1. CrB-type BaPb (Cmcm): PET-OMAD-S (machine-learned potential) bulk modulus B 22 GPa
2. cubic Na$_{4}$BrF$_{3}$ (Pm$\bar{3}$m): DFT (r2SCAN) (remark: doubtful: it includes the strain energy of another functional's geometry) E$_{f}$ -2.5 eV atom⁻¹
3. B1 NaCl: PW91 calculated VBM–CBM gap 5.2 eV [observed: band gap 8.8 eV (cubic)]
4. bcc Ba: PET-OMAD-S (machine-learned potential) mean atomic volume 58 Å^3/atom [observed: volume 62.50 Å³/atom (5 K, diffraction)]
5. cubic B$_{4}$AsN$_{3}$ (P$\bar{4}$3m): HSE06+D3(BJ) calculated VBM–CBM gap 1.5 eV
6. hcp Y (P6$_{3}$/mmc): DFT (PBEsol) (remark: doubtful) resistivity ρ at 300 K 50 μΩ cm [observed: resistivity 57 μΩ cm (hcp, 293 K)]
7. rhombohedral BaTiO$_{3}$, +1% (0001) biaxial strain: DFT (r2SCAN) mean atomic volume 13 Å^3/atom [observed: unstrained BaTiO3 (R3m): volume 12.85 Å³/atom (diffraction)]
8. trigonal Al$_{3}$PAs$_{2}$ (P3m1), -1% (10$\bar{1}$0) biaxial strain: HSE06+D3(BJ) calculated VBM–CBM gap 2.0 eV
9. tetragonal NbSiAs (P4/nmm): DFT (PBEsol) (remark: doubtful) ρ$_{ph}$(300 K) in the ab plane 35.63 μΩ cm, e-ph resistivity at 300 K (I ∥ c) 47.48 μΩ cm, electron-phonon coupling constant λ 0.163, mean free path l$_{e}$ of conduction electrons at 300 K 14.40 nm [observed: resistivity 410 μΩ cm (300 K)]
10. hexagonal ReC$_{2}$ (P6$_{3}$/mmc): DFT (PBE) E$_{f}$ 1.3 eV atom⁻¹
11. SrHgO2 (R-3m), +1.5% biaxial strain in the (0001) plane, other dimensions held: DFT (PBEsol) strain energy 2.843 meV per atom, direction-averaged in-plane stress σ$_{ip}$ (positive for tension) 1.570 GPa
12. trigonal ordered Ga$_{0.5}$Al$_{0.5}$N (P3m1), +2.4% (0001) biaxial strain: RPBE electron band mass 0.20 m_e
13. ZrVWC2 (R3m): DFT (PBE) E$_{f}$ -0.4 eV atom⁻¹
14. tetragonal Li$_{2}$CaGeO$_{4}$ (I$\bar{4}$2m), +4.5% (001) biaxial strain: DFT (PBEsol) unit cell dimension a 5.350 Å, c lattice constant 6.241 Å, ρ 3.543 g/cm^3, average nearest-neighbour interatomic distance 1.933 Å, shortest O nearest-neighbour distance 1.782 Å, longest O bond length in the first coordination shell 2.016 Å [observed: unstrained Li2CaGeO4 (I-42m): a = 5.141, c = 6.595 Å (diffraction)]
15. orthorhombic BN (Fmm2): DFT-LDA mean atomic volume 9 Å^3/atom [observed: BN (F-43m): volume 5.91 Å³/atom (diffraction)]
16. cubic AgNi$_{2}$Sn (Fm$\bar{3}$m): DFT (r2SCAN) E$_{f}$ 0.0 eV atom⁻¹